DFT results

We ran GGA-PBEsol on Mg2TiGeO6 (R3, #146) (remark: doubtful: it includes the strain energy of another functional's geometry) and found that its E_f is -2.6 eV per atom.
When Li4SnSiSb4 (Amm2, #38) is calculated with GGA-PBEsol, the E_f is -0.1 eV per atom.
We ran GGA-PBE on Al2AsSb (P-4m2) (remark: without LO-TO splitting) and found that its maximum zone-center phonon frequency (no LO-TO splitting) is 352 1/cm.
We ran SCAN on Ca3Au8 (Im-3m) (at 3 GPa) and found that its DOS within ~0.4 eV of EF is 0.385 states/eV per atom.
We ran GGA-PBEsol on InGa3O6 (Cm, #8) (at 4.5 gigapascals) and found that its average electron effective mass is 0.21 m0.
When a freestanding sheet of GeC (-0.8% uniaxial strain along the shortest lattice vector) is calculated with PBE+D3, the E(ε) − E(0) is 1.330 meV per atom and the uniaxial stress as force per unit width (positive for tension) is -1.178 N/m.
We ran GGA-PBEsol on Ta6MnCoC8 (C2/m, #12) (+2% biaxial strain parallel to (100), zero out-of-plane strain) and found that its DOS within ~0.4 eV of EF is 0.497 states/eV per atom, its E(ε) − E(0) is 18.46 meV per atom and its half-trace of the in-plane stress tensor (compression negative) is 14.14 GPa.
We ran HSE06@PBE on In3Ga3S2Se4 (Cm, #8) (uniaxial strain ε = -3% along [100]) and found that its calculated direct band gap is 1.212 eV.
When WMo3S3Te5 (Pm, #6) (at 2 gigapascals) is calculated with vdW-DF, the hole effective mass mh* harmonically averaged over directions is 1.701 m0.
When HfZr7N8 (I4/mmm, #139) is calculated with GGA-PBE, the mean atomic volume is 12 Å³ per atom.
We ran PW91 on zinc-blende BAs and found that its mean atomic volume is 14 Å³ per atom. In the lab, it shows a volume of 13.63 Å³/atom (diffraction).
We ran Tersoff (force field) on BC8 Ge (biaxially strained by +1.5% in the (110) plane) and found that its E(ε) − E(0) is 3.847 meV per atom and its half-trace of the in-plane stress tensor (compression negative) is 1.927 GPa.
When VAsO5 (P-1) (+1% biaxial strain in the (001) plane) is calculated with PBE+D3(BJ), the largest V–ligand distance in the first coordination shell is 1.562 angstrom and the ε⊥ (normal to the (001) plane) is -0.173 %.
When A15 Nb3Os is calculated with TPSS, the calculated Eg is 0.0 eV. As measured, it has a band gap of 0 eV (a metal, no gap).
When MoReSe4 (P-6m2, #187) is calculated with rev-vdW-DF2, the DOS within ~0.2 eV of EF is 0.616 states/eV per atom.
We ran revPBE on PbCdTe2 (R3m, #160) (remark: doubtful) and found that its average electron effective mass is 0.51 m0.